Computed values

Formula	Space group	Theory	Result	measured
zircon-type dysprosium vanadate	-	B3LYP	lattice parameter along the a axis 7.182 Å; length of lattice vector c 6.318 Å	a = 7.135, c = 6.288 Å (diffraction)
EuK2GeSe5	P2_1/c	revPBE+D3	lattice parameter along the a axis 11.760 Å; unit-cell parameter b 9.801 Å; length of lattice vector c 8.696 Å; β angle 90.25 deg	-
CdSmCsSe3	Cmcm	HSE06+D3	lattice parameter along the a axis 4.251 Å; unit-cell parameter b 15.502 Å; length of lattice vector c 11.097 Å	a = 4.3, b = 15.779, c = 11.201 Å (153 K, diffraction, on the paper's own axes)
klockmannite copper(II) selenide	P6_3/mmc	HSE06	lattice parameter along the a axis 4.023 Å; length of lattice vector c 17.375 Å	a = 3.94, c = 17.25 Å (covellite type (B18))
chalcopyrite zinc tin phosphide	-	HSEsol	lattice parameter along the a axis 5.618 Å; length of lattice vector c 11.243 Å	a = 5.651 Å
V4KO10	Cmcm	PBEsol	lattice parameter along the a axis 3.654 Å; unit-cell parameter b 11.327 Å; length of lattice vector c 18.980 Å	a = 3.678, b = 11.612, c = 18.633 Å (diffraction, on the paper's own axes)
mullite-type PbAlO4B	-	BEEF-vdW	lattice parameter along the a axis 7.037 Å; unit-cell parameter b 5.833 Å; length of lattice vector c 8.231 Å	a = 6.921, b = 5.713, c = 8.021 Å (diffraction, on the paper's own axes)
Sn5Ba	P6/mmm	PBEsol	lattice parameter along the a axis 5.331 Å; length of lattice vector c 7.057 Å	a = 5.37, c = 7.097 Å (hexagonal, single crystal, 300 K, single-crystal X-ray diffraction)
HgPt	P4/mmm	RPBE	lattice parameter along the a axis 3.058 Å; length of lattice vector c 3.967 Å	a = 2.971, c = 3.825 Å (diffraction)
ThCr2Si2-type BaPd2As2	I4/mmm	HSE06	lattice parameter along the a axis 4.505 Å; length of lattice vector c 10.305 Å	a = 4.486, c = 10.315 Å (high-temperature form, ThCr2Si2 type)
MgCu2-type Mo2Hf	-	r²SCAN	lattice parameter along the a axis 7.543 Å	a = 7.555 Å (η, MgCu2 type)
UB4	P4/mbm	r²SCAN+rVV10	lattice parameter along the a axis 7.081 Å; length of lattice vector c 4.002 Å	a = 7.075, c = 3.979 Å (UB4 type, X-ray diffraction)
K3Ta2AsS11	Cc	HSEsol	lattice parameter along the a axis 14.256 Å; unit-cell parameter b 12.583 Å; length of lattice vector c 9.460 Å; β angle 99.54 deg	-
L12 AuCu3	Pm-3m	AM05	lattice parameter along the a axis 3.711 Å	a = 3.749 Å (AuCu3 I type (L1_2))
InSb2S4Cl	C2/m	PBE0	lattice parameter along the a axis 20.495 Å; unit-cell parameter b 3.845 Å; length of lattice vector c 11.998 Å; β angle 120.00 deg	a = 19.877, b = 3.852, c = 11.484 Å (293 K, X-ray diffraction, on the paper's own axes)
lanthanum hafnate pyrochlore	-	r²SCAN+D3	lattice parameter along the a axis 10.748 Å	a = 10.77 Å (pyrochlore)